DFT results

Measurements on CsCl (Fm-3m) find a = 7.11 Å (β (B1, rock-salt), high-temperature phase, above 730 K) and a density of 3.23 g/cm³ (halite type, high-temperature phase). PBE predicts that rock-salt CsCl has a unit cell dimension a of 7.061 Å, a crystal density of 3.177 g/cc, a mean nearest-neighbour distance of 3.530 Å and a smallest interatomic separation of 3.530 Å.
r2SCAN0 predicts that a nanosheet of CdCl2-type NiCl2 in R-3m, no. 166 (3L) has an ionization energy of 8.96 eV.
In the lab, SnS (Pnma) shows an electron affinity of 3.65 eV (single crystal, 300 K, XPS and IPES). LDA predicts that the (010) surface of SnS in Pnma (4.0 Å film) has a CBM depth below vacuum of 4.22 eV.
PET-OMAD-S (machine-learned potential) predicts that a neutral W-site vacancy (8-fold site) in W5Ge3 in P63/mcm, no. 193 (Ge-rich environment, 32 atoms per supercell) has a formation enthalpy of -0.82 eV.
HSE06@PBE predicts that Li9PN2 in R-3m, no. 166 has a calculated band gap E_g of 1.90 eV.
In the lab, WS2 (single layer, P63/mmc) shows a hole mass of 0.4 m_e (monolayer, film, 110 K, ARPES). LDA gives WS2 in P63/mmc, no. 194 a harmonic average of the effective mass of holes over crystal directions of 0.630 m_e.
PBEsol gives Ta2NbC3 in P-3m1, no. 164 an electronic DOS in a window of about ±0.2 eV centered on the Fermi energy of 0.303 states/eV per atom, a shear modulus (VRH average) of 221.6 GPa, a Young's modulus E in the Hill approximation of 545.1 GPa, a C11 of 617.6 GPa, a C12 of 174.2 GPa and a C13 of 218.7 GPa.
PBE predicts that Y4HfZrO10 in Amm2, no. 38 has a unit cell dimension a of 10.91 Å, a lattice parameter b of 4.117 Å and a lattice parameter c of 11.23 Å.
PBEsol predicts that a (100)-oriented surface of ordered Ga0.5Al0.5N in Pmn21, no. 31 (9.4 Å thick) has a CBM depth below vacuum of 3.50 eV.
r2SCAN+rVV10 predicts that a (100)-oriented surface of TiMo2RuN2 in Imm2, no. 44 (4.2 Å thick) (remark: doubtful: it includes the strain energy of another functional's geometry) has an E_surf of 2.13 J/m^2.
As measured, In0.5Ga0.5P (phase not stated) has a band gap of 1.83 eV (p-type layer in tandem cell). PBEsol gives a S-for-P substitution in CuAu-type In0.5Ga0.5P (substitution level 1/16) a calculated largest spacing between adjacent energy levels near the Fermi level of 0.758 eV and a calculated energy gap between occupied and unoccupied states of 0.000 eV.
PBE+U predicts that a (110)-oriented surface of chalcopyrite CuGaSe2 (10.0 Å thick) has an ionization energy of 5.74 eV.
As measured, bulk MgSiO3 (enstatite, Pbca) has a band gap of 8.8 eV (300 K, normal-incidence specular reflectance). PBEsol gives a (001)-oriented surface of MgSiO3 in Pnma, no. 62 (9.7 Å thick) a calculated direct gap E_g,dir of 3.332 eV.
PBE predicts that Al substituting for Si (site 3 of 4) in HfTiSi4 in Amm2 (12.5% Al) has an electronic DOS in a window of about ±0.4 eV centered on the Fermi energy of 0.265 states/eV per atom.
HSE06 predicts that a thin (10-10)-oriented layer of YAuSn (~8 Å thick, outermost Sn replaced by Ge) has a calculated band gap E_g of 0.00 eV.
PBEsol gives the (010) surface of AlTaO4 in Pbcn (5.6 Å film) a mean nearest-neighbour distance of 1.803 Å, a film thickness (nucleus to nucleus) of 4.397 Å and a smallest interatomic separation of 1.767 Å.